## weberite-type calcium pyroantimonate
r2SCAN+rVV10 results
bulk modulus: 160 GPa
measured: bulk modulus 154.6 GPa (295 K, high-pressure X-ray diffraction to 9.23 GPa)

## Cu2AlBS4 (space group #82)
DFT-r2SCAN results
bulk modulus: 103 GPa

## Zr4C3 (space group #12)
DFT-r2SCAN results
bulk modulus: 181 GPa

## CaZn2AlSi (space group #44)
DFT-r2SCAN results
bulk modulus: 74 GPa

## NiCu2 (space group #164)
DFT-r2SCAN results
bulk modulus: 184 GPa

## Tc3Fe9Co (space group #1)
DFT-r2SCAN results
bulk modulus: 202 GPa

## CaCN2 (calcium cyanamide) (space group #166)
DFT-r2SCAN results
bulk modulus: 75 GPa

## Y2CuSe (space group #63)
DFT-r2SCAN results
bulk modulus: 77 GPa

## Li2IrAl (space group F-43m)
DFT-PBEsol results
bulk modulus: 102 GPa

## sulvanite-type copper niobium sulfide
DFT-r2SCAN results
bulk modulus: 43 GPa

## Nb10C7 (space group #12)
DFT-r2SCAN results
bulk modulus: 237 GPa

## ZnMo2O4 (space group Fd-3m)
r2SCAN+U results
bulk modulus: 170 GPa